Computed values

PET-OMat-S (machine-learned potential) gives Ti3Mo3Al2C4 (space group P3m1) (remark: without LO-TO splitting) a highest-frequency Γ mode without LO–TO splitting of 653 cm⁻¹.

SevenNet-0 (machine-learned potential) predicts that CeRu2Si2 (space group I4/mmm) (-1.5% biaxial strain in the (001) plane, other dimensions held) has an E_strain of 8.590 meV/atom and an average in-plane stress (tensile positive) of -5.479 GPa.

PET-OMat-S (machine-learned potential) predicts that PdNi3In2 (space group P-6m2) has an E_form of -0.1 eV atom⁻¹.

LDA+U predicts that CrAlO2Cl2 (space group Pmm2) (+3% uniaxial strain along [010]) (remark: doubtful) has a m_e* of 1.16 m₀.

DFT (PBEsol) gives Mg2Zn2SeTe3 (space group Pm) a hole effective mass (harmonic mean over directions) of 0.279 m₀.

DFT (PBEsol) gives CoNiAu2Sn4 (space group P2/m) a volume of 19 A^3/atom.

HSEsol gives Ag2S (silver sulphide) (space group Fm-3m) a calculated E_gap of 0.0 eV. As measured, Ag2S (P21/c) has a band gap of 0.92 eV.

DFT (PBEsol) predicts that Sn3Ge5 (space group P-43m) has a K_0 of 56 GPa.

GW (G₀W₀@PBE) predicts that α-BeCl2 (space group Ibam) has a calculated E_gap of 9.2 eV.

PBE+D3(BJ) predicts that Cd5S3Se2 (space group R3m) (at 8 GPa) has a calculated E_g (direct) of 0.903 eV.

PET-OMAD-S (machine-learned potential) predicts that hcp zinc (space group P63/mmc) has a volume of 14 A^3/atom. Experimentally, it has a volume of 15.21 Å³/atom (diffraction).

DFT (PBEsol) predicts that TaMo (space group Pm-3m) has an electronic DOS in a window of about ±0.2 eV centered on the Fermi energy of 0.581 states/eV per atom and an average electron speed at the Fermi level of 8.090 10⁵ m/s.